compound & space group & functional & E_g (r2SCAN+SOC) [eV] & measured \\
\hline
C18H12CuKN2O2 & P-1 & r2SCAN with spin–orbit coupling & 1.39 & - \\
Ba2InSbSe5 & Cmc21 & r2SCAN with spin–orbit coupling & 1.12 & band gap 1.92 eV (powder) \\
La(OH)2I & P21/m & r2SCAN with spin–orbit coupling & 3.07 & - \\
KPtAgH6 & P312 & r2SCAN with spin–orbit coupling & 2.18 & - \\